Simulation summary

formula, symmetry, system, experiment, method, remark, result
Ga1 In1 Mg1 Se4, I-4, -, -, r²SCAN+rVV10, -, magnetization M 0.00 μB/atom
Ruddlesden-Popper Ca3Ti2O7, -, -, -, DFT-r2SCAN, -, average volume per atom 11.9 Å³ per atom
C1 Mn3 Sn1, Pm-3m, -, -, DFT-r2SCAN, -, density 7.17 g/cm3; ΔE vs. competing phases -27 meV/atom; cohesive energy Ec 4.21 eV per atom; DOS at the Fermi level 0.77 per eV per atom
anti-rutile Ti2N, -, (101) surface, -, DFT-r2SCAN, -, γ_surf 2.75 J/m²
B2 RhAl, Pm-3m, -, -, "PBEsol+DMFT at 600 K with a fixed double counting, paramagnetic", -, "paramagnetic DMFT band gap 0.0 eV; m*/m_DFT from DMFT 1.10; γ_DMFT per f.u. 1.2 mJ/(mol K²); largest equal-time local moment ⟨m_z²⟩^(1/2) from dynamical mean-field theory (DMFT) 1.12 Bohr magnetons; DMFT long-time local moment along one axis in the paramagnetic state, maximum over sites 0.00 Bohr magnetons"
Ba1 K4 Nb5 O15, C2/m, (010) surface, -, DFT-r2SCAN, -, work function 2.63 eV
Ni1 Pr2, Pnma, NSP calculation, -, DFT-r2SCAN, -, density 7.19 g/cm3; DOS at the Fermi level 0.998 per eV per atom
Si4 Ti5, Pnma, -, "Si4 Ti5 (P41212): Young's modulus 241 GPa (polycrystal, nanoindentation at 50 mN)", DFT-r2SCAN, -, rigidity modulus 101 GPa; Young's modulus 248 GPa
HfZrO4, P21/c, -, -, G0W0 with the Bethe-Salpeter equation (from r²SCAN), -, calculated optical energy gap from BSE on top of G0W0 5.43 eV; lowest zero-momentum exciton energy EX (G0W0/BSE) 5.43 eV; calculated binding energy of the exciton associated with the optical gap 0.47 eV
Al5 Nd3 Ni2, P4/mbm, -, -, DFT-r2SCAN, -, density 5.67 g/cm3; ΔE vs. competing phases 37 meV/atom; DOS at the Fermi level 0.22 per eV per atom
Sr3V2O8, R-3m, -, -, r²SCAN+rVV10, -, magnetization M 0.00 μB/atom
CaCo2Ge2, I4/mmm, (103) surface, -, DFT-r2SCAN, -, work function 3.85 eV
MgV4O10, Amm2, -, -, r²SCAN+U, -, calculated Eg (direct) 0.54 eV
β-K2SO4-type Cs2SeO4, -, (210) surface, -, DFT-r2SCAN, -, γ_surf 0.25 J/m²
Ag2 Be1 Ge1 Se4, I-4, -, -, DFT-r2SCAN, -, B0 59 GPa
skutterudite LaRu4Sb12, -, -, -, DFT-r2SCAN, -, heat of formation -0.41 eV per atom
Al2 Se3, Cc, -, density 3.91 g/cm³ (monoclinic); Al2 Se3 (phase not stated): cohesive energy 3.93 eV per atom (heats of formation), DFT-r2SCAN, -, density 3.81 g/cm3; ΔE vs. competing phases -44 meV/atom; cohesive energy Ec 3.96 eV per atom
Hf6Co7Al16, Fm-3m, -, -, DFT-r2SCAN, -, average volume per atom 14.6 Å³ per atom
Ag1 F4 Na2, P2_1/c, -, -, DFT-r2SCAN, -, average volume per atom 13.4 Å³ per atom
K6SrBr8, Fm-3m, (110) surface, -, DFT-r2SCAN, -, γ_surf 0.23 J/m²
Hf1 O4 Zn2, P4_322, -, -, DFT-r2SCAN, -, calculated band gap 3.43 eV
Ba3FeSbO7, Cmcm, transition: Néel, -, HSE06 fit to orders, -, mean-field T_N from exchange constants fitted to magnetic orderings in HSE06 62 K; Curie-Weiss temperature from HSE06 energy mapping -117 K; HSE06 spin-wave bandwidth from exchange constants fitted to magnetic orderings 10 meV; HSE06 magnon velocity vm by the energy-mapping method 5.9 km s⁻¹
Mn3Pd5, Cmmm, -, -, the RPA on formation and cohesion (on r²SCAN's orbitals), -, RPA cohesive energy 3.68 eV per atom
Al1 Ga1 S4 Zn1, I-4, -, -, the RPA on the bulk modulus (on r²SCAN's orbitals), -, random phase approximation (RPA) bulk modulus B 51.3 GPa
Sr3Y4O9, R32, -, -, r²SCAN+rVV10, -, rigidity modulus 51 GPa; Young's modulus 135 GPa
Bi1 Ga2 Sb1, I-42d, (110) surface, -, r²SCAN+rVV10, -, γ_surf 0.60 J/m²
Cs2 S4 Te1, C2/m, (110) surface, -, r²SCAN+rVV10, -, γ_surf 0.26 J/m²
Ni2Pd13, P-1, -, -, DFT-r2SCAN, -, heat of formation 0.00 eV per atom
O15 Sr1 V10, Cmce, -, -, r²SCAN+U, the magnetic order is undecided, largest site-resolved magnetic moment 1.73 Bohr magnetons; magnetisation μ0M 0.00 T; E(lowest non-FM order) − E(FM) -58 meV per magnetic atom
ordered Ga0.5Al0.5Sb, I-42d, -, -, r²SCAN+rVV10, -, density 4.90 g/cm3; ΔE vs. competing phases 3 meV/atom; cohesive energy Ec 3.31 eV per atom
antiperovskite Na3OCl, -, -, -, DFT-r2SCAN, -, magnetization M 0.00 μB/atom
Na1 S2 Sc1, R-3m, -, -, DFT-r2SCAN, -, heat of formation -2.02 eV per atom